DFT results

pyrochlore yttrium dititanate | GGA-PBEsol | cell length a: 10.048 angstrom; vs measured: a = 10.099 Å (293 K, diffraction)